We ran DFT (r2SCAN) on Nb1 O4 Tb1 [Cmcm] and found that its average volume per atom is 16 Å³/atom. As measured, Nb1 O4 Tb1 (C2/c) has a volume of 12.99 Å³/atom (296 K, diffraction).
We ran r2SCAN+rVV10 on AlHAsO4(OH) [Cm] and found that its average volume per atom is 8 Å³/atom.
When CaPbO3 [Pnma] is calculated with DFT (r2SCAN), the average volume per atom is 14 Å³/atom.
We ran r2SCAN+rVV10 on Cr1 F1 O1 [Cmcm] and found that its average volume per atom is 12 Å³/atom.